Simulation summary

Rb2LiLuCl6 (Fm-3m), selenium-for-chlorine substitution, 16.7% Se | HSE06 | net magnetic moment of the simulation cell (spin only): 1 μ_B | maximum site-projected spin moment: 0.521 μ_B
Sb2AsS2 (C2/m) | HISS+SOC | theoretical widest gap in the density of states around E_F: 0.759 eV | theoretical E_gap (HOMO-LUMO): 0.759 eV
scheelite SrWO4 (I41/a) | r²SCAN | E_f: -2.89 eV/atom; vs measured: formation enthalpy -393 kcal/mol (298 K)
Y3Pd3Ag2 (P63/mcm), neutral silver vacancy, 32-atom cell, from the pure elements | r²SCAN | E_f: 1.15 eV
Pd5Au2Zn2 (C2/m), neutral palladium vacancy (next to 2 Au, 6 Pd and 4 Zn), 36-atom cell, from the pure elements | PET-OMat-S (machine-learned potential) | E_f: 0.93 eV
TaCo2Ni(100) (I-4m2), 9.0 Å film | vdW-DF-cx | net magnetic moment μ: 0.32 μB per atom
Ag2Cu3In (P3m1), zinc-for-silver substitution (site 3 of 4), 1 in 16 | PBEsol | DOS within ~0.4 eV of E_F: 0.313 states/eV per atom
PtPd5 (P-6m2), (11-20) surface, 5.4 Å film | r²SCAN+SOC | DOS within ~0.2 eV of E_F: 1.948 states/eV per atom
Sr2CaAu (Pnma), (010) surface, 10.3 Å film | MS-PBEl (remark: doubtful: it includes the strain energy of another functional's geometry) | surface formation energy: 0.40 J/m²
WCoNi2 (I4/mmm) | HSE03 | mean magnitude of the group velocity on the Fermi surface: 4.054 10⁵ m/s
CoAl2 (P4/mmm), neutral cobalt vacancy, 24-atom cell | HSE12 | DOS within ~0.4 eV of E_F: 0.258 states/eV per atom
Sr2CaSnTe4 (P2/m), aluminum-for-tin substitution, 1 in 4 | r²SCAN+rVV10 | substitutional energy: 0.84 eV
Ni2AuSn4(10-11) (R-3m), 3.6 Å film | r²SCAN+rVV10 | WF: 4.32 eV
Ba2Sn3S8 (C2/m), neutral sulfur vacancy (site 1 of 3), 26-atom cell, from the pure elements | PBEsol | E_f: 1.74 eV
TiNbWAl5 (P4/mmm), gallium-for-aluminum substitution (next to 6 Al, 2 Nb, 2 Ti and 2 W), 1 in 20 | HSE06 (remark: doubtful: it includes the strain energy of another functional's geometry) | substitutional energy: 0.14 eV
1T-hafnium ditelluride | HISS (remark: doubtful) | theoretical energy gap: 0.21 eV
K2O (potassium oxide) (P42/mnm) | r²SCAN | mean atomic volume: 25.7 A^3/atom; vs measured: K2O (Fm-3m): volume 22.22 Å³/atom (diffraction)
RhSb, (001)-cut slab, about 10 Å thick, with As for the outermost Sb | LDA | WF: 5.08 eV
LaMnIn5 (P4/mmm), Cd substituting for In (12-fold site), 1 in 20 | PBEsol | DOS within ~0.4 eV of E_F: 0.606 states/eV per atom | spin polarization ratio near the Fermi energy: -31.55 % | net magnetic moment of the simulation cell (spin only): 10.93 μ_B | maximum site-projected spin moment: 3.094 μ_B
RbNbCl6(11-20) (R-3), 14.1 Å film | HSE06 | ionization potential (IP): 8.41 eV
YCu2Si2 (Fmmm) | rev-vdW-DF2 | DOS within ~0.4 eV of E_F: 0.229 states/eV per atom
In3P2As(010) (Cc), 6.3 Å film | LDA | ionization potential (IP): 5.29 eV
Hf3Zr3C2P2 (Cm) | PET-OMAD-S (machine-learned potential) | K_0: 162 GPa
Hf4CuGaC2 (P-6m2), neutral hafnium vacancy (site 1 of 2), 32-atom cell, from the pure elements | mBEEF (remark: doubtful: it includes the strain energy of another functional's geometry) | E_f: 5.27 eV
HfRhPtIn, (100)-cut slab, about 8 Å thick, with Tl for the outermost In | PBEsol | DOS within ~0.2 eV of E_F: 0.634 states/eV per atom
LuScO3 (lutetium scandate) (Pnma), (100)-oriented surface, 8.4 Å film | PBEsol | ionization potential (IP): 5.85 eV
ZnHg3V4O14 (C2) | PBEsol | mean atomic volume: 14.0 A^3/atom
Sr2PdNi3As4 (P-4m2), neutral nickel vacancy (4-fold site), 30-atom cell | BEEF-vdW | DOS within ~0.4 eV of E_F: 0.561 states/eV per atom
Hf4AuZnC2 (P-6m2) | PET-OMAD-S (machine-learned potential) | E_f: -0.69 eV/atom
NbMo2Se2Te4 (P3m1), antimony-for-tellurium substitution (site 3 of 4), 1 in 16 | r²SCAN+rVV10 (remark: doubtful: the cells may differ in a second way, such as a distortion that only some of them made, so their differences needn't come from the stated change) | DOS within ~0.4 eV of E_F: 0.528 states/eV per atom
CaZn2TeO6 (R3) | HSE06 | mean atomic volume: 11.9 A^3/atom
Ru4Rh5 (I4/mmm), neutral oxygen interstitial, 27-atom cell | MS2 | DOS within ~0.4 eV of E_F: 0.895 states/eV per atom